crystal & space group & system & theory & remark & result & measured \\
\hline
ordered ScP$_{0.25}$Sb$_{0.75}$ & Cmmm, #65 & - & hybrid DFT (HSE06) & - & energy of formation -1.2 eV per atom & - \\
AlScSr$_2$O$_6$ & Fm-3m, #225 & - & MACE-MPA-0 (machine-learned potential) & without LO-TO splitting & top optical phonon 665 cm⁻¹ & - \\
SrPd2GaP & I4mm & - & hybrid DFT (HSE06) & - & bulk modulus 89 GPa & - \\
ZnBeTe$_2$ & Pmn2$_1$, #31 & [001] axis strained uniaxially by +1.2% & DFT (r2SCAN) & without LO-TO splitting & top optical phonon 477 cm⁻¹ & - \\
WS$_2$ & P6$_3$/mmc, #194 & lattice parameters set to WSe$_2$ values & HISS+SOC & - & calculated band gap 1.0 eV & WS2 (layered van der Waals crystal, P63/mmc): band gap = 1.4 eV (300 K, ionic liquid-gated ambipolar transistor transfer curves) \\
Ba$_4$Ge$_3$O$_{10}$ & I4/mmm, #139 & [110] axis strained uniaxially by -0.75% & DFT (LDA) & - & calculated smallest direct gap 0.833 eV & - \\
ZrPdAl & P63/mmc & - & EAM (force field) & - & volume 19 Å³ per atom & - \\
AgIn2SnBi & P3m1 & - & MACE-MPA-0 (machine-learned potential) & without LO-TO splitting & top optical phonon 114 cm⁻¹ & - \\
SnCs$_2$BrCl$_3$I$_2$ & Fmm2, #42 & - & DFT (r2SCAN) & - & density 4.024 g/cm³; mean distance to the nearest neighbour 2.885 Å; lattice constant a 10.55 Å; lattice constant b 11.29 Å; lattice constant c 11.43 Å; mean distance from Br to its nearest neighbour 2.643 Å & - \\
GaKSiS$_4$ & I-4, #82 & - & MACE-MPA-0 (machine-learned potential) & - & elastic constant C44 13.77 GPa; Poisson's ratio (Hill average) 0.254; longitudinal speed of sound in a polycrystal 4.287 km/s; transverse speed of sound in a polycrystal 2.460 km/s; elastic Debye temperature 275.9 K & - \\
PtPd$_2$Nb & P4/mmm, #123 & - & revTPSS & - & volume 15 Å³ per atom & - \\
AgCaI$_2$Br & C2, #5 & - & DFT (r2SCAN) & - & mean electron mass 0.32 electron masses & - \\
HfNi5 & F-43m & - & DFT-PBEsol & - & density of states within about 0.2 eV of the Fermi level 1.163 states/eV per atom; spin polarisation near the Fermi level -9.38 %; largest spin moment on one atom 0.123 μB & - \\
InAl4AsSb4 & R3m & on the lattice of InGa4AsSb4 & PET-OMat-S (machine-learned potential) & - & lowest optical phonon at the zone centre (negative if imaginary) 30.76 cm⁻¹ & - \\
PbSr$_3$O$_4$ & Amm2, #38 & - & vdW-DF2 & - & lowest optical phonon at the zone centre (negative if imaginary) -66.59 cm⁻¹ & - \\
Sn$_2$ZnNiO$_6$ & R3, #146 & - & hybrid DFT (HSE06) & - & volume 11 Å³ per atom & - \\
ZnY2Sc & P4/mmm & - & DFT (r2SCAN) & - & volume 26 Å³ per atom & - \\
SnZn$_2$SiAs$_4$ & I-42m, #121 & (001) biaxial strain, ε$_∥$ = +1.6%, ε$_⊥$ = 0 & DFT-PBEsol & - & calculated band gap 0.0 eV & - \\
RhBa$_2$ & P-3m1, #164 & - & DFT (r2SCAN) & - & density 4.765 g/cm³; mean distance to the nearest neighbour 3.055 Å; lattice constant a 4.504 Å; lattice constant c 7.491 Å; mean distance from the Rh site to its 6 nearest neighbours 3.055 Å & - \\
MnGe & P6/mmm, #191 & lattice parameters set to MnSn values & PBEsol+DMFT & - & largest lasting moment of a d shell in the paramagnet 2.989 μB; largest instantaneous moment of a d shell 3.298 μB & - \\
PtZrHfSe$_6$ & P3m1, #156 & - & TPSS & doubtful: the gap is so narrow that the bands may be crossed or inverted & calculated band gap 0.1 eV & - \\
NbRh2Zn & I4/mmm & - & PET-OMat-S (machine-learned potential) & - & bulk modulus 203 GPa & - \\
In5GaP5As & P3m1 & -2% biaxial strain in the (11-20) plane & DFT-PBEsol & doubtful: the gap is so narrow that the bands may be crossed or inverted & calculated band gap 0.1 eV & - \\
AlSeCl & P3m1, #156 & - & HSE06+D3 & - & volume 27 Å³ per atom & - \\
GaAl$_3$Ca$_4$O$_{10}$ & C2/m, #12 & - & DFT-PBEsol & doubtful & hole mass (harmonic mean over directions) 1.293 m_e & - \\
Ag$_2$SrSe$_2$ & I4/mmm, #139 & - & DFT-PBEsol & - & calculated band gap 0.3 eV & - \\
Ca$_4$GeSe$_5$ & I4, #79 & - & DFT (r2SCAN) & - & energy of formation -1.9 eV per atom & - \\
Ca4Mg4Sn3Ge & I4mm & - & SCAN+rVV10 & doubtful: it includes the strain energy of another functional's geometry & energy of mixing from CaMgSn and CaMgGe in the P4/nmm structure 9.547 meV/atom & - \\
Mg$_5$SrAs$_4$ & P-3m1, #164 & - & DFT (LDA) & - & hole mass (harmonic mean over directions) 0.202 m_e & - \\
YSH & P-6m2, #187 & (11-20)-plane biaxial strain: +0.8% & HSE06+BSE & - & refractive index at 589 nm with excitons 3.000 & - \\
Al$_2$Se$_5$ & C2/m, #12 & [010] axis strained uniaxially by -1% & DD-r²SCANH & - & calculated smallest direct gap 2.564 eV & - \\
W$_2$MoTa & Fm-3m, #225 & - & DFT-PBEsol & - & bulk modulus 285 GPa & - \\